{"formula": "Pt6CrNb", "sg": "P4/mmm", "xc": "MACE-MPA-0 (machine-learned potential)", "elastic constant C44 [GPa]": 112.1, "Poisson's ratio (Voigt–Reuss–Hill average)": 0.321, "longitudinal sound speed in the polycrystalline material [km s⁻¹]": 4.618, "shear sound speed (polycrystalline) [km s⁻¹]": 2.372, "ΘD (elastic) [K]": 316.3}
{"formula": "Al3CoPt2", "sg": "P4/mmm", "xc": "GGA-PBEsol", "elastic constant C33 [GPa]": 246.8, "elastic constant C44 [GPa]": 91.63, "Poisson's ratio (Voigt–Reuss–Hill average)": 0.341, "longitudinal sound speed in the polycrystalline material [km s⁻¹]": 5.190, "shear sound speed (polycrystalline) [km s⁻¹]": 2.547, "ΘD (elastic) [K]": 359.8}
{"formula": "α-tetrathiafulvalene (C6H4S4)", "sg": "P21/c", "xc": "rVV10", "average volume per atom [A^3/atom]": 13.6, "experimental value": "volume = 14.38 Å³/atom (290 K, diffraction)"}
{"formula": "Zn3SiS2F6", "sg": "P-3m1", "xc": "LDA", "remark": "doubtful: it includes the strain energy of another functional's geometry", "enthalpy of formation [eV per atom]": -2.02}
{"formula": "SnS2", "case": "two-dimensional structure, strained +3% along both in-plane axes", "xc": "HSE06@PBE", "computed band gap [eV]": 2.47}
{"formula": "Ga2SiSe", "sg": "I-42d", "case": "applied [100]–[001] shear of +3%", "xc": "HSE", "E_onset (α = 10 μm⁻¹) [eV]": 2.505, "R at 589 nm [%]": 33.30, "refractive index n (λ = 589 nm)": 3.721, "k at 589 nm": 0.167, "refractive index n (λ = 193 nm)": 1.782, "k at 193 nm": 2.661}
{"formula": "Pt2NbSSe5", "sg": "P3m1", "xc": "r²SCAN-L", "remark": "doubtful: it includes the strain energy of another functional's geometry", "enthalpy of formation [eV per atom]": -0.56}
{"formula": "Cu4CdMgO6", "sg": "Pmm2", "xc": "GGA-PBEsol", "average volume per atom [A^3/atom]": 10.7}
{"formula": "Zn4SSeTe2", "sg": "P-4m2", "xc": "SevenNet-l3i5 (machine-learned potential)", "elastic constant C44 [GPa]": 30.23, "Poisson's ratio (Voigt–Reuss–Hill average)": 0.326, "longitudinal sound speed in the polycrystalline material [km s⁻¹]": 4.005, "shear sound speed (polycrystalline) [km s⁻¹]": 2.034, "ΘD (elastic) [K]": 230.1}
{"formula": "SnMn7", "sg": "Fm-3m", "xc": "GGA-PBEsol", "remark": "doubtful", "total magnetic moment per atom [μB/atom]": 1.00}
{"formula": "AlIr2Sc2", "sg": "Immm", "xc": "GGA-PBEsol", "average volume per atom [A^3/atom]": 17.4}
{"formula": "Zr2HfCo2S8", "sg": "C2/m", "case": "fixed Mn2HfZr2S8 cell", "xc": "LDA", "total magnetic moment per atom [μB/atom]": 0.10}
{"formula": "TaSn2S6", "sg": "R-3", "case": "+2.25% shear strain between [11-20] and [0001]", "xc": "r²SCAN", "electronic DOS in a window of about ±0.2 eV centered on the Fermi energy [states/eV per atom]": 0.222}
{"formula": "SiS2", "sg": "P6322", "xc": "r²SCAN", "average volume per atom [A^3/atom]": 28.1, "experimental value": "SiS2 (I-42d): volume = 21.34 Å³/atom (diffraction)"}
{"formula": "MgSn5O6", "sg": "P4mm", "case": "+2% biaxial strain in the (001) plane, other dimensions held", "xc": "MACE-MPA-0+D3(BJ) (machine-learned potential)", "energy relative to the unstrained structure [meV per atom]": 7.641, "average in-plane normal stress (+ tensile, − compressive) [GPa]": 3.253}
{"formula": "Ga2TeS", "sg": "R3m", "case": "-2% [1-100] uniaxial strain", "xc": "r²SCAN+D3(BJ)", "average electron effective mass [m_e]": 0.20}
{"formula": "In5SbSe9", "sg": "P31m", "xc": "rev-vdW-DF2", "enthalpy of formation [eV per atom]": -0.46}
{"formula": "SnMn3", "sg": "P63/mmc", "case": "applied [0001]–[1-100] shear of +2.4%", "xc": "PBEsol+DMFT", "maximum long-time d-shell magnetic moment in the paramagnetic phase [Bohr magnetons]": 2.063, "largest unscreened (instantaneous) d-shell local moment [Bohr magnetons]": 2.712}
{"formula": "YCaNa3Se4", "sg": "P-43m", "xc": "GGA-PBEsol", "lattice parameter a [Å]": 6.481, "crystallographic density Dx [g/cm3]": 3.134, "nearest-neighbor distance averaged over all atoms [Å]": 2.792}
{"formula": "C16H12S2", "sg": "P21", "xc": "rVV10", "enthalpy of formation [eV per atom]": -0.09}
{"formula": "IrCuMo4WTa", "sg": "Pmm2", "case": "+3% biaxial (010) strain at constant perpendicular cell length", "xc": "GGA-PBEsol", "energy relative to the unstrained structure [meV per atom]": 50.79, "average in-plane normal stress (+ tensile, − compressive) [GPa]": 16.64}
{"formula": "UTlF6", "sg": "R-3", "xc": "HSE", "computed band gap [eV]": 4.34}
{"formula": "B2 CoSi", "case": "-4.5% (001) biaxial strain", "xc": "r²SCAN", "average volume per atom [A^3/atom]": 10.3}
{"formula": "Ge4Si3C", "sg": "R3m", "case": "-1.5% (11-20) biaxial strain", "xc": "PET-OMat-S (machine-learned potential)", "energy relative to the unstrained structure [meV per atom]": 4.972, "average in-plane normal stress (+ tensile, − compressive) [GPa]": -2.755}
{"formula": "ZrPbN2", "sg": "I-42d", "xc": "PET-MAD-S 1.6 (machine-learned potential)", "lowest zone-center optical phonon frequency (negative if imaginary) [cm^-1]": -101.8}
{"formula": "SnZnGeO5", "sg": "C2/c", "xc": "HLE17", "average electron effective mass [m_e]": 0.31}
{"formula": "SnIn2MgN4", "sg": "I-42m", "case": "fixed MgIn2GeN4 cell", "xc": "GGA-PBEsol", "G_VRH [GPa]": 47.97, "Young's modulus (Voigt–Reuss–Hill average) [GPa]": 132.5, "elastic constant C11 [GPa]": 227.0, "elastic constant C12 [GPa]": 165.4, "elastic constant C13 [GPa]": 173.2}
{"formula": "Sc5PBi4", "sg": "Immm", "xc": "GGA-PBEsol", "electronic DOS in a window of about ±0.2 eV centered on the Fermi energy [states/eV per atom]": 0.251}
{"formula": "C7H6N4Se3", "sg": "P-1", "xc": "AK13", "computed band gap [eV]": 2.06}
{"formula": "In4GaN4Bi", "sg": "R3m", "xc": "SevenNet-0 (machine-learned potential)", "average volume per atom [A^3/atom]": 18.7}
{"formula": "Pt4Zr2HfAs4", "sg": "Pm", "xc": "LDA", "enthalpy of formation [eV per atom]": -0.86}
{"formula": "GaMn4C2As", "sg": "P-6m2", "case": "magnetic ordering: ferromagnetic", "xc": "BEEF-vdW", "total magnetic moment per atom [μB/atom]": 0.97}